Sc2Ge2S5 (P-3m1, trigonal)
functional: LDA
hole conductivity effective mass (directional harmonic mean): 0.397 mₑ

RuCo2PtSi4 (R-3m, rhombohedral)
functional: SevenNet-0 (machine-learned potential)
remark: doubtful: it relaxed to a cell whose proportions differ from the given one's by over 8%
Voigt–Reuss–Hill shear modulus: 31.35 GPa
Young's modulus E in the Hill approximation: 89.15 GPa
single-crystal elastic constant C11: 252.6 GPa
single-crystal elastic constant C12: 175.3 GPa
single-crystal elastic constant C13: 175.4 GPa
single-crystal elastic constant C33: 190.8 GPa

V2O5, two-dimensional crystal
functional: HSE06
IP: 9.90 eV

SiO2 (C222_1, orthorhombic), +3% strain along the [001] axis, no transverse cell relaxation
functional: LDA
calculated band gap: 6.28 eV
observed: unstrained SiO2 (hexagonal, P3121): band gap = 8.9 eV (direct)

half-Heusler ScNiBi (F-43m), -2.4% biaxial strain in the (001) plane
functional: HSE06
calculated band gap: 0.20 eV

Hg6STe5 (Cm, monoclinic)
functional: PET-OMat-S (machine-learned potential)
volume per atom: 35.2 Å^3/atom

geikielite (MgTiO3) (R-3, rhombohedral)
functional: rev-vdW-DF2
frequency of the lowest Γ-point optical mode (negative values denote imaginary frequencies): 234.6 1/cm

ζ-Nb2O5
functional: PBE0@PBE
calculated lowest direct bandgap: 5.405 eV
observed: Nb2O5 (orthorhombic T-phase, Pbam): band gap = 3.42 eV (powder, UV-vis spectroscopy)

Ge2ZrTiO6 (Fm-3m)
functional: HSE06
calculated band gap: 2.84 eV

TiWSi4 (Amm2), -0.8% biaxial strain in the (001) plane
functional: SevenNet-0 (machine-learned potential)
volume per atom: 14.0 Å^3/atom

sphalerite-type CdTe, uniaxial strain ε = +3.6% along [001]
functional: Stillinger-Weber (force field)
frequency of the lowest Γ-point optical mode (negative values denote imaginary frequencies): 165.4 1/cm

AgInSn (Cm, monoclinic), biaxially strained by +2% in the (010) plane
functional: RPBE
DOS near E_F (about ±0.2 eV): 0.454 states/eV per atom